formula; symmetry; method; formation enthalpy [eV per atom]; expt.
uranium tetraaluminide; Imma; DFT (r2SCAN); -0.23; formation enthalpy -130.5 kJ/mol (powder, 293 K, acid solution calorimetry)